Computed values

[TASK] In₂GaN₃ (Cmc2₁): calculated Eg = 1.0 eV
[OFR2] RuRhAu₂ (F222): calculated Eg = 0.0 eV
[r2SCAN+SOC] BaPdCdGa (R3m), [0001] axis strained uniaxially by +1%: calculated Eg = 0.0 eV
[HSE12+SOC] ordered In₀.₂₅Ga₀.₇₅P₀.₂₅Sb₀.₇₅ (P3m1), [0001] axis strained by +2%, remaining dimensions unchanged: calculated Eg = 0.3 eV
[r2SCAN] Au3Hg2 (I4/mmm): calculated Eg = 0.0 eV
[LDA] Cu2VS4 (P-42m): calculated Eg = 0.0 eV
[M11] NaIrSe₂ (R3m): calculated Eg = 6.0 eV
[GW (G₀W₀@PBE)] BiSBr (P21/m), -0.8% biaxial strain in the (100) plane: calculated Eg = 2.2 eV [experiment: unstrained BiSBr (Pnma): optical gap 1.96 eV (optical absorption)]
[HSE06] B20-type manganese monogermanide: calculated Eg = 0.0 eV [experiment: band gap 0 eV (a metal, no gap)]
[HSE06] LaAgMgIn₄ (P4/mmm): calculated Eg = 0.0 eV
[r2SCAN] ordered In₀.₆Ga₀.₄P₀.₈As₀.₂ (Imm2), (001) plane strained biaxially by -0.5%: calculated Eg = 1.0 eV
[r2SCAN] CsInI₂ (R3̄m): calculated Eg = 2.8 eV